Calculated properties

With r2SCAN meta-GGA, we obtain for rhombohedral N8Y5Zr3 [R-3m, #166] an atomic volume of 13.5 A^3/atom. With r2SCAN meta-GGA, we obtain for the (211) surface of Y4Ge3 [I-43d] (remark: on the first side of (211), O next to Y, H to Ge and Y) an energy barrier for H2O dissociation from the molecularly adsorbed state (r²SCAN) of 0.14 eV, a H2O dissociated-state energy with the fragments next to each other (r2SCAN meta-GGA) of -2.39 eV and an E_TS(H2O dissociation, r²SCAN) of -1.029 eV. Calculations on hexagonal AlB8Hf3 [P6/mmm, #191] with r2SCAN meta-GGA yield a net magnetic moment μ of 0.00 Bohr magnetons per atom. With r2SCAN meta-GGA, we obtain for orthorhombic C4GaNb6 [Cmcm, #63] a net magnetic moment μ of 0.00 Bohr magnetons per atom. With r2SCAN meta-GGA, we obtain for a dilute Zr solute in orthorhombic CGaTa3 [Cmcm, #63] a Zr solution enthalpy of -0.80 eV, a Zr dissolution enthalpy under solute-saturated conditions of 0.67 eV and a ΔV_rel(Zr) of 4.1 Å³. As measured, CdGeAs2 (I-42d) has a density of 5.613 g/cm³ (chalcopyrite, X-ray). Calculations on chalcopyrite CdGeAs2 [I-42d] with r2SCAN meta-GGA yield a density ρ of 5.50 g/cm³, a formation energy ΔE_cp relative to the most competing phases of -21 meV/atom and an E_coh of 2.82 eV atom⁻¹. With r2SCAN meta-GGA, we obtain for orthorhombic Ba4Rh [Cmce, #64] a bulk elastic modulus of 11 GPa. With HSE06 hybrid DFT, we obtain for monoclinic HgMoO4 [C2/c, #15] a calculated direct band gap of 4.06 eV, a calculated fundamental gap including spin–orbit effects of 3.78 eV, a density ρ of 7.05 g/cm³ and a formation energy ΔE_cp relative to the most competing phases of -28 meV/atom. Calculations on the (01-15) face of rhombohedral Fe4Ni [R-3m, #166] with r2SCAN meta-GGA yield an E_vac − E_F of 4.85 eV. With r2SCAN meta-GGA, we obtain for the (112) face of tetragonal PbPt5Si [P4/mmm, #123] a surface energy γ of 1.44 J/m². Calculations on rhombohedral Li2MnO6Te [R3, #146] with r²SCAN+U yield a heat of formation of -1.75 eV atom⁻¹. Calculations on tetragonal O10Sr4Ta3 [I4/mmm, #139] with r2SCAN meta-GGA yield a density ρ of 7.51 g/cm³, a formation energy ΔE_cp relative to the most competing phases of 77 meV/atom, an E_coh of 6.60 eV atom⁻¹ and an electronic DOS g(E_F) of 0.23 per eV per atom. With r2SCAN meta-GGA, we obtain for the (20-1) surface of Y3BiS6 [P21/m] (remark: may be polar) a surface energy γ of 0.55 J/m². In the lab, ReSi (P213) shows a volume of 13.61 Å³/atom (diffraction). With r2SCAN meta-GGA, we obtain for cubic ReSi [P2_13, #198] an atomic volume of 13.5 A^3/atom. With r2SCAN meta-GGA, we obtain for the (110) face of γ-AlTi an E_vac − E_F of 3.98 eV. With HSE06 hybrid DFT, we obtain for orthorhombic GaO [Imm2, #44] a calculated bandgap energy of 2.82 eV. Calculations on tetragonal CuIn3P2Te2 [P-4m2, #115] with HSE06+D3 yield a calculated bandgap energy of 0.98 eV. Calculations on the (103) surface of PrNi5B2 [Immm] with r2SCAN meta-GGA yield an E_ad (intact CH4, r2SCAN) of -0.26 eV. With r2SCAN meta-GGA, we obtain for rhombohedral FeNi2O6Sb [R3, #146] a density ρ of 6.25 g/cm³, a formation energy ΔE_cp relative to the most competing phases of 31 meV/atom and an E_coh of 4.80 eV atom⁻¹. Calculations on the (001) face of tetragonal NbO4Sr2 [I4/mmm, #139] with r2SCAN meta-GGA yield an E_vac − E_F of 2.25 eV. Calculations on tetragonal ordered InSb0.5As0.5 [P-4m2, #115] with r2SCAN meta-GGA yield an atomic volume of 31.8 A^3/atom. With HSE06 with spin-orbit coupling where it matters, averaged at 300 K, over all directions, we obtain for monoclinic Cu2S2SiTe2Zn [C2, #5] (carriers: holes) a HSE06 mean hole effective mass m_h* of 0.54 mₑ. Calculations on cubic CN3Zr4 [Pm-3m, #221] with r2SCAN meta-GGA yield a bulk elastic modulus of 256 GPa. With r2SCAN meta-GGA, we obtain for a neutral sulfur vacancy in trigonal Nd2S2Te [P-3m1, #164] (remark: 4f moments left out) a total magnetic moment change ΔM upon vacancy formation of 0.00 μB. Calculations on monoclinic GaGeHf2 [P2_1/m, #11] with r2SCAN meta-GGA yield an elongation of the equilibrium crystal habit of 1.01, a particle flatness (Wulff model) of 1.04, a mean specific surface energy of the Wulff polyhedron of 1.586 J/m², a formation energy ΔE_f for a 5 nm crystallite of -0.451 eV atom⁻¹ and an equilibrium crystal shape (ECS) sphericity Ψ of 0.88. Calculations on tetragonal NiRu2U [P4/mmm, #123] with r2SCAN meta-GGA yield a modulus of rigidity (G) of 93 GPa and a Young's modulus of elasticity of 247 GPa. Calculations on the (1-10) face of triclinic F6O2PSb [P-1, #2] with r²SCAN+rVV10 yield a surface energy γ of 0.16 J/m². In the lab, ClNa (Fm-3m) shows a formation enthalpy of -411.15 kJ/mol (halite, 298 K). With r²SCAN+rVV10, we obtain for ClNa a heat of formation of -2.15 eV atom⁻¹. With r2SCAN meta-GGA, we obtain for Sr4BiTaV6O22 [P1] an atomic volume of 14.0 A^3/atom. Calculations on triclinic Lu2O5Zr [P-1, #2] with r2SCAN meta-GGA yield a bulk elastic modulus of 170 GPa. Calculations on orthorhombic CuLaO3 [Pnma, #62] with r²SCAN+U yield a density ρ of 7.20 g/cm³. With r2SCAN meta-GGA, we obtain for monoclinic C4Hf4Zr [C2/m, #12] a net magnetic moment μ of 0.00 Bohr magnetons per atom.